Task: estimate the LDA result for AsBaClPb (Pmm2).
Answer: D(E) averaged from about 0.2 eV below to about 0.2 eV above E_F 0.325 states/eV per atom

Task: estimate the HSE06 result for S3W2 (P21/m).
Answer: D(E) averaged from about 0.2 eV below to about 0.2 eV above E_F 0.165 states/eV per atom

Task: estimate the r2SCAN result for CoSn4 (P4/nbm) (remark: doubtful).
Answer: D(E) averaged from about 0.2 eV below to about 0.2 eV above E_F 0.472 states/eV per atom

Q: What does PBEsol give for Ge3Ti (Cmcm) (fixed ScGe3 cell)?
A: The D(E) averaged from about 0.2 eV below to about 0.2 eV above E_F is 0.457 states/eV per atom.

Q: What does PBEsol give for RhAu8 (I4/mmm) (-3% uniaxial strain along [001])?
A: The D(E) averaged from about 0.2 eV below to about 0.2 eV above E_F is 0.540 states/eV per atom, the total energy per atom referenced to zero strain is 1.373 meV per atom and the uniaxial tensile stress (negative in compression) is -0.844 GPa.

Q: What does LDA give for NbPt2SSe5 (Cm)?
A: The D(E) averaged from about 0.2 eV below to about 0.2 eV above E_F is 0.442 states/eV per atom.

Q: What does SCAN give for V2CSb (P63/mmc) (on the lattice of Ti2CSb)?
A: The D(E) averaged from about 0.2 eV below to about 0.2 eV above E_F is 0.837 states/eV per atom.

Task: estimate the PBEsol+SOC result for Au6LaSi2 (P4/mmm).
Answer: D(E) averaged from about 0.2 eV below to about 0.2 eV above E_F 0.362 states/eV per atom

Q: What does optB88-vdW give for AlCTiW (P-3m1)?
A: The D(E) averaged from about 0.2 eV below to about 0.2 eV above E_F is 0.349 states/eV per atom.

Q: What does LDA give for IrAgNi2Al4 (I4mm)?
A: The D(E) averaged from about 0.2 eV below to about 0.2 eV above E_F is 0.412 states/eV per atom.

Q: What does MS-B86bl give for Ir3Ru2 (I4/mmm)?
A: The D(E) averaged from about 0.2 eV below to about 0.2 eV above E_F is 0.830 states/eV per atom.

Q: What does r2SCAN give for Al3Cd2Rh (R-3m) (at a pressure of 10 GPa)?
A: The D(E) averaged from about 0.2 eV below to about 0.2 eV above E_F is 0.260 states/eV per atom, the G_VRH is 67.46 GPa, the E_Hill is 176.1 GPa, the C11 is 226.6 GPa, the C12 is 87.63 GPa and the C13 is 114.8 GPa.

Q: What does PBEsol+D3 give for AsS (Fm-3m)?
A: The D(E) averaged from about 0.2 eV below to about 0.2 eV above E_F is 0.628 states/eV per atom and the Fermi velocity averaged over the Fermi surface is 11.70 10⁵ m/s.

Task: estimate the mTASK result for MnNi3 (Pmmn).
Answer: D(E) averaged from about 0.2 eV below to about 0.2 eV above E_F 0.712 states/eV per atom, spin polarization near E_F -66.77 % and maximum atom-resolved spin moment 3.885 μ_B
In experiments on MnNi3 (alloy, Pm-3m), the ordered moment is 3.2 μB (for Mn, Neutron diffraction).

Task: estimate the PBEsol result for Hf2NiSi2 (C2/m) ((001) plane strained biaxially by -1.2%).
Answer: D(E) averaged from about 0.2 eV below to about 0.2 eV above E_F 0.525 states/eV per atom, total energy per atom referenced to zero strain 4.231 meV per atom and mean biaxial stress (tension positive) -3.931 GPa

Q: What does rSCAN give for Ni2AuSn2 (P3m1)?
A: The D(E) averaged from about 0.2 eV below to about 0.2 eV above E_F is 0.382 states/eV per atom.

Task: estimate the GAM result for YCu4Al2 (I4/mmm) (-2.4% biaxial strain in the (001) plane).
Answer: D(E) averaged from about 0.2 eV below to about 0.2 eV above E_F 0.367 states/eV per atom, total energy per atom referenced to zero strain 16.23 meV per atom and mean biaxial stress (tension positive) -7.107 GPa

Q: What does HISS give for Al3Ni3Ru2Si2 (Amm2) ((001) plane strained biaxially by +3%)?
A: The D(E) averaged from about 0.2 eV below to about 0.2 eV above E_F is 0.179 states/eV per atom, the total energy per atom referenced to zero strain is 26.85 meV per atom and the mean biaxial stress (tension positive) is 11.38 GPa.

Q: What does r2SCAN give for H4NiTl2 (I4/mmm)?
A: The D(E) averaged from about 0.2 eV below to about 0.2 eV above E_F is 0.225 states/eV per atom.

Q: What does PBEsol give for Si5CSn4 (R3m) (-1% biaxial strain in the (11-20) plane)?
A: The D(E) averaged from about 0.2 eV below to about 0.2 eV above E_F is 0.098 states/eV per atom, the total energy per atom referenced to zero strain is 2.262 meV per atom and the mean biaxial stress (tension positive) is -1.510 GPa.

Task: estimate the r2SCAN result for FeP2Rh (P21/m).
Answer: D(E) averaged from about 0.2 eV below to about 0.2 eV above E_F 0.204 states/eV per atom

Q: What does PBEsol give for TiPtSi (P63mc)?
A: The D(E) averaged from about 0.2 eV below to about 0.2 eV above E_F is 0.334 states/eV per atom, the G_VRH is 75.60 GPa, the E_Hill is 198.5 GPa, the ΔE relative to Pnma is 91.54 meV per atom, the polycrystalline Poisson's ratio ν (Hill average) is 0.313 and the v_L (polycrystal) is 5.272 km s⁻¹.

Q: What does PBEsol give for BW2 (I4/mcm) (sheared by +3.6% between the [001] and [100] axes)?
A: The D(E) averaged from about 0.2 eV below to about 0.2 eV above E_F is 0.561 states/eV per atom, the total energy per atom referenced to zero strain is 7.978 meV per atom and the shear stress τ is 5.870 GPa.

Q: What does LDA give for MnFeGe (P63/mmc) (at 6 GPa)?
A: The D(E) averaged from about 0.2 eV below to about 0.2 eV above E_F is 0.763 states/eV per atom, the spin polarization near E_F is 1.79 % and the maximum atom-resolved spin moment is 2.069 μ_B.

Q: What does PBEsol give for C3Hf5SiTa (P3m1)?
A: The D(E) averaged from about 0.2 eV below to about 0.2 eV above E_F is 0.477 states/eV per atom.

Task: estimate the SCAN result for GaIr7 (Fm-3m) (remark: doubtful).
Answer: D(E) averaged from about 0.2 eV below to about 0.2 eV above E_F 0.764 states/eV per atom

Task: estimate the MS-B86bl result for Cr3Ge (Pm-3n) ((111) plane strained biaxially by -3%) (remark: doubtful: the average over energy may be far from the value at the Fermi level itself, and can even change the other way).
Answer: D(E) averaged from about 0.2 eV below to about 0.2 eV above E_F 0.696 states/eV per atom

Q: What does HSE06 give for Y2Pd3ZnSi4 (P-4m2) (+1% biaxial strain in the (001) plane)?
A: The D(E) averaged from about 0.2 eV below to about 0.2 eV above E_F is 0.237 states/eV per atom, the total energy per atom referenced to zero strain is 1.343 meV per atom and the mean biaxial stress (tension positive) is 1.312 GPa.

Task: estimate the PBEsol result for As3MoNb (C2/m) (ε_biax = -2.4% in the (100) plane, all other strains zero).
Answer: D(E) averaged from about 0.2 eV below to about 0.2 eV above E_F 0.469 states/eV per atom, total energy per atom referenced to zero strain 19.94 meV per atom and mean biaxial stress (tension positive) -7.900 GPa

Task: estimate the r²SCAN+rVV10 result for NbMoGa6 (P4/mmm).
Answer: D(E) averaged from about 0.2 eV below to about 0.2 eV above E_F 0.187 states/eV per atom, spin polarization near E_F 56.10 % and maximum atom-resolved spin moment 0.789 μ_B

Q: What does LAK give for NTa (P63/mmc)?
A: The D(E) averaged from about 0.2 eV below to about 0.2 eV above E_F is 0.134 states/eV per atom.

Task: estimate the HSE06 result for antiperovskite Co4N (-2% strain applied along the [001] axis).
Answer: D(E) averaged from about 0.2 eV below to about 0.2 eV above E_F 0.072 states/eV per atom, spin polarization near E_F 36.02 % and maximum atom-resolved spin moment 2.183 μ_B
In the lab, Co4N (Pm-3m) shows an ordered moment of 1.75 μB (film, for Co, 17 K, polarised neutron reflectivity at 0.5 T).